Computed values

r²SCANh gives rhombohedral B14 Be3 [R3m] a volume of 7 Å³ per atom.
r2SCAN predicts that monoclinic Li2 O3 Zn2 [C2] has a volume of 10 Å³ per atom.
r2SCAN gives orthorhombic C4 Ni1 Os1 Y2 [Pmm2] a volume of 13 Å³ per atom.
r2SCAN predicts that tetragonal Cu1 K1 Mg1 Se2 [I-4m2] has a volume of 24 Å³ per atom.
PBE predicts that rhombohedral Ti1 W4 [R-3m] has a volume of 16 Å³ per atom.
PBE gives monoclinic Ag3 Te2 Tl1 [Pm] a volume of 30 Å³ per atom.
HSE06 gives tetragonal Li3 Nb1 S4 [I-42m] a volume of 22 Å³ per atom.
r2SCAN gives LiLuSiO4 [I-4] a volume of 10 Å³ per atom.
PBE gives tetragonal B1 O4 Sb1 [I4_1/amd] a volume of 9 Å³ per atom.
Experiment gives RbFeCl4 (Pnma) a volume of 31.08 Å³/atom (293 K, diffraction). r²SCAN+U gives RbFeCl4 [I-42m] a volume of 34 Å³ per atom.
In the lab, Te (P3121) shows a volume of 33.99 Å³/atom (diffraction). r²SCAN+rVV10 predicts that trigonal Te [P-3m1] has a volume of 34 Å³ per atom.
Experiment gives Cs2 F6 Rb1 Y1 (Fm-3m) a volume of 22.29 Å³/atom (diffraction). r2SCAN gives monoclinic Cs2 F6 Rb1 Y1 [C2/c] a volume of 24 Å³ per atom.